[HSE06+D3] C₆H₁₁AuCl₂S₃ (space group No. 19): lattice parameter along the a axis = 8.383 Å, lattice parameter b = 9.187 Å, c-axis length = 15.03 Å, theoretical density = 2.566 g/cc, average nearest-neighbor distance = 1.336 Å, shortest bond length from H to its first coordination sphere = 1.089 Å [lab value: a = 8.44, b = 9.092, c = 14.985 Å (173 K, diffraction, on the paper's own axes)]